RbEu3F10 (Fm-3m): calculated and measured properties

Volume
- calculated, r²SCAN: 14.86 Å³/atom
- lab: 14.83 Å³/atom (diffraction)